Computed values

Crystal & Symmetry & System & Theory & Remark & Result & lab value \\
\hline
Cs2GeBrI5 & I4mm & - & DFT (LDA) & - & V/N 37 Å³/atom & - \\
tetragonal Cs$_{2}$BaPbCl$_{6}$ & P4/mmm & - & DFT-PBE & - & V/N 41 Å³/atom & - \\
cubic K$_{3}$SbO$_{3}$ & I$\bar{4}$3m & - & DFT-PBEsol & - & heat of formation -1.6 eV atom⁻¹ & - \\
orthorhombic ordered Sn$_{0.5}$Si$_{0.5}$O$_{2}$ & Cmmm & under biaxial strain of +1.5% in the (010) plane, other dimensions fixed & MACE-MPA-0 (machine-learned potential) & - & E(ε) − E(0) 9.596 meV per atom; ⟨σ$_{∥}$⟩ (tension positive) 9.644 GPa & - \\
rock salt BaO & - & - & DFT (LDA) & - & directional harmonic mean hole mass ⟨1/m$_{h}$*⟩⁻¹ 0.916 mₑ & - \\
orthorhombic InGa$_{2}$As$_{3}$ & C222 & - & DFT-PBE & - & relative energy vs. I$\bar{4}$m2 ordering -0.542 meV per atom & - \\
YSeH & P-6m2 & -1.2% uniaxial strain along [11-20] & DFT (LDA) & - & V/N 16 Å³/atom & - \\
tetragonal ordered Sn$_{0.1}$Si$_{0.9}$ & I$\bar{4}$m2 & - & GFN1-xTB (tight binding) & - & B$_{0}$ 82 GPa & - \\
LaLuAl2O6 & P4/mmm & at 10 GPa & r²SCAN+rVV10 & - & theoretical smallest valence-to-conduction band gap at the same k-point 4.242 eV & - \\
rhombohedral ScNbO$_{2}$ & R$\bar{3}$m & - & DFT-PBEsol & - & near-Fermi-level density of states (DOS, window half-width ≈ 0.2 eV) 0.355 states/eV per atom; average Fermi velocity 5.764 10⁵ m/s & - \\
orthorhombic ordered Sn$_{0.5}$Ge$_{0.25}$Si$_{0.25}$ & Pmm2 & - & PET-OMat-S (machine-learned potential) & - & heat of formation 0.1 eV atom⁻¹ & - \\
monoclinic Sc$_{3}$Al$_{2}$GaN$_{6}$ & C2/m & - & DFT-r2SCAN & doubtful: it includes the strain energy of another functional's geometry & heat of formation -1.4 eV atom⁻¹ & - \\
tetragonal HfO$_{2}$ & P4$_{2}$/nmc & - & SevenNet-l3i5 (machine-learned potential) & - & V/N 11 Å³/atom & HfO2 (P21/c): volume = 11.53 Å³/atom (diffraction) \\
Si3GeN4SeO & P1 & P1 order with 46% unlike pairs & DFT-r2SCAN & - & theoretical E$_{gap}$ 4.1 eV & - \\
cubic TiSi & F$\bar{4}$3m & - & PET-OMat-S (machine-learned potential) & - & V/N 24 Å³/atom & - \\
orthorhombic CdZnPbO$_{4}$ & Pmma & - & DFT-r2SCAN & - & heat of formation -1.3 eV atom⁻¹ & - \\